Computed values

[r2SCAN+rVV10] SnAsBr (space group P3m1, #156): V/N = 28.4 Å^3/atom
[r2SCAN meta-GGA] LiTh3AsO5 (space group P4/nmm, #129): V/N = 15.8 Å^3/atom
[DFT (PBEsol)] Mg2Zn2Mo5N9 (space group R3m, #160): V/N = 9.8 Å^3/atom
[r2SCAN meta-GGA] RbBaLaTi3O9 (space group Pmn2_1, #31): V/N = 12.5 Å^3/atom
[r2SCAN meta-GGA] CaCu (space group P63/mmc), no spin: V/N = 26.6 Å^3/atom
[r2SCAN meta-GGA] perovskite PrCoO3 (space group Pnma, #62): V/N = 10.9 Å^3/atom [observed: volume = 10.89 Å³/atom (diffraction)]
[r2SCAN meta-GGA] Ga3(AsO4)(PO4)2 (space group I-4, #82): V/N = 15.3 Å^3/atom
[r2SCAN meta-GGA] CsRb2 (space group P-3m1, #164): V/N = 102.9 Å^3/atom
[r2SCAN meta-GGA] LiAgO (space group P-6m2, #187): V/N = 12.8 Å^3/atom
[r2SCAN meta-GGA] RbLuS2 (space group R-3m, #166): V/N = 26.1 Å^3/atom [observed: volume = 26.25 Å³/atom (293 K, diffraction)]
[DFT (PBE)] Li2CaSn2 (space group I4/mmm, #139): V/N = 24.6 Å^3/atom
[r2SCAN+rVV10] Cd5SbTe4 (space group I-4m2, #119): V/N = 34.4 Å^3/atom
[r2SCAN meta-GGA] Rb2Sr2W3O12 (space group R-3, #148): V/N = 13.1 Å^3/atom
[r2SCAN meta-GGA] KNaB10C2 (space group I4/m, #87): V/N = 9.8 Å^3/atom
[DFT (PBEsol)] Y2NbRu3 (space group Cmmm, #65): V/N = 17.8 Å^3/atom
[r2SCAN meta-GGA] Lu3Ge2F17 (space group P-1, #2): V/N = 13.7 Å^3/atom
[DFT (PBEsol)] LuOs2Si2 (space group I4/mmm, #139): V/N = 16.1 Å^3/atom
[DFT (PBE)] RbSr(CO3)F (space group P-6m2, #187): V/N = 17.2 Å^3/atom [observed: volume = 16.65 Å³/atom (293 K, diffraction)]
[r2SCAN meta-GGA] ordered Mg1.5Hg0.5Pt (space group P4/mmm, #123): V/N = 17.1 Å^3/atom
[HSE06 hybrid DFT] Rb3GaO3 (space group C2/m): V/N = 20.3 Å^3/atom
[r2SCAN meta-GGA] CuAl (space group P2_13, #198): V/N = 13.3 Å^3/atom [observed: CuAl (C2/m): volume = 14.03 Å³/atom (diffraction)]
[r2SCAN meta-GGA] IrSbAs (space group P21/c): V/N = 19.9 Å^3/atom
[r2SCAN+rVV10] Pt6HgIn5 (space group P-6m2, #187): V/N = 20.3 Å^3/atom
[r2SCAN+rVV10] In2GeI4 (space group Pbam, #55): V/N = 38.6 Å^3/atom